| Crystal | Symmetry | Case | Theory | Remark | Result | expt. |
|---|---|---|---|---|---|---|
| niobium vanadium oxide NbVO5 | Pmn21, #31 | - | HISS | - | calculated widest gap near the Fermi level 4.226 eV; calculated gap between filled and empty levels 4.226 eV | - |
| ordered Cd0.25Hg0.75Se0.75Te0.25 | R3m, #160 | Bi(Hg) center, 1-in-12 replacement | DFT (r2SCAN) | - | calculated widest gap near the Fermi level 0.323 eV; calculated gap between filled and empty levels 0.000 eV | - |
| wurtz-stannite MgCu2SiS4 | - | W(Cu) center, 1-in-8 replacement | mBEEF | - | calculated widest gap near the Fermi level 0.746 eV; calculated gap between filled and empty levels 0.489 eV | undoped MgCu2SiS4 (Pmn21): band gap 3.2 eV (powder, UV/Vis/NIR diffuse reflectance) |
| clinopyroxene magnesium metagermanate | C2/c, #15 | Pb(Mg) center (site 1 of 2), 12.5% Pb substitution | r2SCAN+rVV10+SOC | - | calculated widest gap near the Fermi level 2.225 eV; calculated gap between filled and empty levels 2.225 eV | undoped MgGeO3 (Pbca): optical gap 5.68 eV (polycrystal, 295 K, diffuse reflectance) |
| fergusonite gadolinium orthotantalate | C2/c, #15 | - | PBE0 | - | calculated widest gap near the Fermi level 6.359 eV; calculated gap between filled and empty levels 6.359 eV; largest spin moment on one atom 6.942 μB | - |
| ordered MgSn0.5Si0.5N2 | I-42m, #121 | - | MGGAC | - | calculated widest gap near the Fermi level 2.236 eV; calculated gap between filled and empty levels 2.236 eV | - |
| Ga7P6As | R3m, #160 | - | HSE12 | - | calculated widest gap near the Fermi level 2.250 eV; calculated gap between filled and empty levels 2.250 eV | - |
| La3NiInSbS6 | P1, #1 | near configuration | hybrid DFT (HSE06) | not the ground state | calculated widest gap near the Fermi level 1.132 eV; calculated gap between filled and empty levels 1.132 eV; net spin moment of the cell 4 μB; largest spin moment on one atom 1.548 μB | - |
| orthorhombic dicadmium stannate | - | Co(Sn) center, 1-in-4 replacement | GAM | doubtful | calculated widest gap near the Fermi level 0.359 eV | - |
| CrGaB2O6 | R-3, #148 | Si(B) center, 1-in-8 replacement | DFT-PBEsol | - | calculated widest gap near the Fermi level 1.818 eV; calculated gap between filled and empty levels 0.000 eV | - |
| Bi4Si3O12 | I-43d | Se substituting for O, 1 in 24 | RS-DDH | - | calculated widest gap near the Fermi level 5.114 eV; calculated gap between filled and empty levels 5.114 eV | undoped Bi4Si3O12 (I-43d): optical gap 4.35 eV (single crystal, transmission cut-off wavelength) |
| CdS | R3m | P substituting for S (site 3 of 3), 1 in 12 | DFT (LDA) | doubtful: the moment doesn't fit the electron count, so bands are partly filled on this k-mesh | calculated widest gap near the Fermi level 0.556 eV; calculated gap between filled and empty levels 0.000 eV | undoped CdS (β): band gap 2.5 eV (single crystal) |
| La2WO6 | P21/c | - | DFT-PBEsol | - | calculated widest gap near the Fermi level 3.123 eV; calculated gap between filled and empty levels 3.123 eV | - |
| SrWO4 | C2/c | V substituting for Sr, 1 in 4 | optPBE-vdW | - | calculated widest gap near the Fermi level 2.722 eV; calculated gap between filled and empty levels 1.046 eV | - |
| KNaEuNbO5 | P4/nmm, #129 | Ru(Nb) center, 1-in-4 replacement | hybrid DFT (HSE06) | doubtful: a missing or small moment may come from starting with too little spin, or none | calculated widest gap near the Fermi level 1.403 eV; calculated gap between filled and empty levels 0.466 eV; net spin moment of the cell 25 μB | - |
| barium strontium tungsten oxide Ba2SrWO6 | C2/m, #12 | - | HSE03 | - | calculated widest gap near the Fermi level 4.089 eV; calculated gap between filled and empty levels 4.089 eV | - |
| Cd7S6Se | R3m, #160 | Te(S) center (site 2 of 6), 1-in-18 replacement | DD-RSH-CAM | - | calculated widest gap near the Fermi level 1.982 eV; calculated gap between filled and empty levels 1.982 eV | - |
| calcium lanthanum oxide CaLa2O4 | Fd-3m, #227 | - | hybrid DFT (HSE06) | - | calculated widest gap near the Fermi level 5.287 eV; calculated gap between filled and empty levels 5.287 eV | - |
| In6PAs5 | R3, #146 | V(As) (q = 0) center (site 1 of 3), 24 atoms per supercell | hybrid DFT (HSE06) | - | calculated widest gap near the Fermi level 0.393 eV; calculated gap between filled and empty levels 0.000 eV | - |
| BaH2At | Cm, #8 | Br(At) center (22-fold site), 1-in-8 replacement | DD-RSH-CAM | - | calculated widest gap near the Fermi level 4.913 eV; calculated gap between filled and empty levels 4.913 eV | - |
| stannite CZGeS | - | substitutional vanadium on the zinc site, 1-in-4 replacement | hybrid DFT (HSE06) | doubtful: the moment doesn't fit the electron count, so bands are partly filled on this k-mesh | calculated widest gap near the Fermi level 0.751 eV; calculated gap between filled and empty levels 0.000 eV; net spin moment of the cell 1.25 μB; largest spin moment on one atom 1.597 μB | undoped Cu2ZnGeS4 (stannite, I-42m): band gap 2.25 eV (300 K, direct) |
| GaPO2S2 | P1, #1 | - | DFT (r2SCAN) | - | calculated widest gap near the Fermi level 3.518 eV; calculated gap between filled and empty levels 3.518 eV | - |
| NaHf2VF11 | C2/m | neutral F vacancy (site 1 of 5), 30-atom cell | r2SCAN0 | - | calculated widest gap near the Fermi level 5.323 eV; calculated gap between filled and empty levels 3.168 eV; net spin moment of the cell 7 μB; largest spin moment on one atom 2.736 μB | - |
| MnHfAs2O8 | I-4m2, #119 | - | DFT (r2SCAN) | not the ground state | calculated widest gap near the Fermi level 1.945 eV; calculated gap between filled and empty levels 1.945 eV | - |